BaCu3O4 (Cmmm), neutral Cu vacancy (site 2 of 2), 32-atom cell by LDA -> density of states within about 0.4 eV of the Fermi level 0.364 states/eV per atom
LiAgSnSbAs (Pmm2) by WC -> volume 24.6 Å³/atom
monoclinic MoTe2 by PBE+D3(BJ) -> volume 24.0 Å³/atom; vs expt.: MoTe2 (P63/mmc): volume = 24.96 Å³/atom (diffraction)
tetragonal KCsH2F4 (I422, No. 97) by PBE+D3 (remark: doubtful: the cell is unstable against strain in DFT) -> bulk modulus 28 GPa
Bi3SbSe3Te3, Br_Se (next to 3 Bi) in a sheet, site fraction 1/6 by LDA (remark: doubtful) -> work function 4.63 eV
monoclinic ordered Ga0.6Al0.4N (Cm, No. 8), neutral V_Ga (site 1 of 3), calculated in a cell of 30 atoms by PBEsol -> mean outward shift of the defect site's first shell of neighbours 0.178 Å, largest shift of a host atom 0.194 Å
monoclinic ordered Sc0.75In0.25N (010) (P21/m, No. 11), thickness t = 8.1 Å by PBE -> electron affinity 3.03 eV
B2 AlRu (110) (Pm-3m, No. 221), thickness t = 4.2 Å by PBE -> calculated band gap 0.00 eV; vs expt.: bulk AlRu (Pm-3m): band gap = 0 eV (metallic, no gap)